Computed values

Crystal	Space group	Case	Functional	Remark	Result	measured
CdTa2O6	C2/m	-	DFT-PBEsol	-	polycrystalline transverse sound velocity 2.484 km/s; Debye characteristic temperature from elastic data 349.7 K	-
MgLaYAl	F-43m	-	MACE-MPA-0 (machine-learned potential)	without LO-TO splitting	highest optical phonon frequency at Γ 205 cm^-1	-
InVO4	Cmcm	+0.8% uniaxial strain along [100]	DFT-r2SCAN	-	static dielectric constant κ 9.0	-
Sc2MgB6	P6/mmm, #191	-	DFT-PBEsol	-	average volume per atom 9.7 A^3/atom	-
Sn2GaFe3	P6/mmm, #191	-	MACE-MPA-0 (machine-learned potential)	-	bulk modulus K 106 GPa	-
MoPt2-type Pt2V	-	+1% biaxial strain in the (001) plane	DFT-r2SCAN	-	unit-cell edge length a 2.747 Å; unit cell dimension b 3.833 Å; lattice parameter c 8.299 Å; D_calc 16.76 g/cc; mean distance to the closest neighbouring atom 2.691 Å; shortest Pt–X distance (X in the first shell) 2.681 Å	Pt2V (Immm): a = 2.73, b = 3.8, c = 8.323 Å (diffraction, on the paper's own axes)
hexagonal La2O3	P-3m1	+1.8% shear strain between [1-100] and [0001]	DFT-r2SCAN	-	mean distance to the closest neighbouring atom 2.435 Å; shortest La–X distance (X in the first shell) 2.366 Å; distance from lanthanum to the furthest atom in its first coordination sphere 2.760 Å	-
Rh4Ni	I4/m	-	MACE-MPA-0 (machine-learned potential)	-	modulus of rigidity (Hill average) 122.5 GPa; aggregate Young's modulus Y (VRH) 318.8 GPa; C11 401.7 GPa; C12 185.4 GPa; C13 209.6 GPa; C33 384.7 GPa	-
GaNiMo2	F-43m, #216	-	DFT-r2SCAN	-	softest optical mode frequency at q = 0 (negative if unstable) 152.9 cm^-1	-
Y4ZnAl	P4/mmm	-	DFT-r2SCAN	-	c-axis resistivity scaling figure of merit (ρ0λ) 21.65 10⁻¹⁶ Ω m²	-
TiWSi3C5	P3m1, #156	-2.4% uniaxial strain along [11-20]	HISS	-	average volume per atom 11.1 A^3/atom	-
ZrScN	P-6m2, #187	-	DFT-PBEsol	-	average volume per atom 15.4 A^3/atom	-
Fe5Mn3	R32, #155	-	DFT-HSE06	-	average volume per atom 14.6 A^3/atom	-
Zn2Co2La4BC	I4/mmm, #139	-	DFT-PBEsol	-	average volume per atom 20.8 A^3/atom	-
TiSc2CaO6	R-3, #148	-	DFT-r2SCAN	doubtful	hole eff. mass (directional harmonic avg.) 1.187 m₀	-
PtCoSi4	P4/mmm, #123	-	DFT-PBEsol	-	bulk modulus K 176 GPa	-